DFT results

When intermetallic IrAuZn$_{2}$ [Cmmm] is calculated with r2SCAN, the volume is 14 Å³/atom.
We ran r2SCAN on intermetallic Ti$_{5}$NbSn$_{2}$ [P-4m2] and found that its volume is 18 Å³/atom.
We ran r²SCAN+U on the indium titanium fluoride InTiF$_{4}$ [C2/c] and found that its volume is 15 Å³/atom.
We ran r2SCAN on the indium protactinium vanadium oxide InPaV$_{2}$O$_{8}$ [I-4] and found that its volume is 12 Å³/atom.
We ran r²SCAN+rVV10 on the iron palladium oxide FePd$_{2}$O$_{6}$ [P-31m] and found that its volume is 11 Å³/atom.
When K$_{2}$ZnZr$_{2}$F$_{12}$·6H$_{2}$O [P2$_{1}$/c] is calculated with r2SCAN, the volume is 11 Å³/atom.
When intermetallic BaLaBi [I4/mmm] is calculated with r²SCAN+rVV10, the volume is 39 Å³/atom.
When Sr$_{2}$Na$_{4}$GeP$_{4}$ [Cc] is calculated with r²SCAN+rVV10, the volume is 25 Å³/atom.
We ran r2SCAN on intermetallic Sc$_{3}$PtGa$_{2}$Al$_{3}$ [P-62m] and found that its volume is 18 Å³/atom.
We ran r²SCAN+rVV10 on ordered CuI$_{0.5}$Br$_{0.5}$ [I-42d] and found that its volume is 24 Å³/atom.
When the copper magnesium vanadium oxide Cu$_{4}$Mg$_{2}$V$_{6}$O$_{21}$ [P1] is calculated with r²SCAN+U, the volume is 13 Å³/atom.
When CsCrN$_{6}$H$_{18}$Cl$_{4}$O$_{8}$ [R-3] is calculated with r²SCAN+U+rVV10, the volume is 11 Å³/atom.
When the copper nickel selenide CuNi$_{2}$Se$_{4}$ [Fd-3m] is calculated with r2SCAN, the volume is 18 Å³/atom.
When RbGeB$_{3}$O$_{7}$ [Pna2$_{1}$] is calculated with r2SCAN, the volume is 13 Å³/atom. Experiment gives it a volume of 12.83 Å³/atom (293 K, diffraction).
We ran r2SCAN on intermetallic MnAgAl$_{2}$ [P4/mmm] and found that its volume is 15 Å³/atom.
When intermetallic SrMg$_{3}$Pt [P2$_{1}$/m] is calculated with r2SCAN, the volume is 25 Å³/atom.
When the calcium magnesium iridium germanide CaMgIrGe$_{2}$ [I-4m2] is calculated with r2SCAN, the volume is 19 Å³/atom.
When UNd2Rb2S6 [C2/m] is calculated with r²SCAN+rVV10, the volume is 31 Å³/atom.
When the europium molybdenum hydride EuMoH$_{5}$ [P2$_{1}$/m] is calculated with r2SCAN, the volume is 10 Å³/atom.
When the cesium lanthanum thulium selenide Cs$_{3}$LaTm$_{2}$Se$_{6}$ [C2/m] is calculated with r²SCAN+rVV10, the volume is 32 Å³/atom.
When SrZn2Al3 [P6/mmm] is calculated with r2SCAN, the volume is 20 Å³/atom.
When RbBiCoCl6 [C2] is calculated with r²SCAN+U+rVV10, the volume is 31 Å³/atom.
When intermetallic Ta$_{3}$Nb$_{4}$Co$_{6}$ [R-3m] is calculated with r2SCAN, the volume is 14 Å³/atom.
We ran r2SCAN on Ag$_{2}$C$_{2}$O$_{5}$ [P1] and found that its volume is 12 Å³/atom.
When Li2Ca2Si5O13 [P-1] is calculated with r2SCAN, the volume is 12 Å³/atom.
We ran r2SCAN on the lanthanum magnesium niobium nitride LaMg$_{2}$NbN$_{4}$ [Pmn2$_{1}$] and found that its volume is 15 Å³/atom.
When C16H17NO3S [P-1] is calculated with r²SCAN+rVV10, the volume is 9 Å³/atom.
We ran r2SCAN on Cr5B6 [Cmmm] and found that its volume is 8 Å³/atom.
We ran r2SCAN on intermetallic BaCa$_{2}$LaIn$_{4}$ [R-3m] and found that its volume is 32 Å³/atom.
We ran r²SCAN+rVV10 on the potassium lead magnesium chloride K$_{2}$PbMgCl$_{6}$ [P2$_{1}$/c] and found that its volume is 27 Å³/atom.
When RbNa2TiF6 [Pnnm] is calculated with r²SCAN+U, the volume is 15 Å³/atom.
We ran r2SCAN on intermetallic Ca$_{3}$Al$_{11}$ [Immm] and found that its volume is 20 Å³/atom.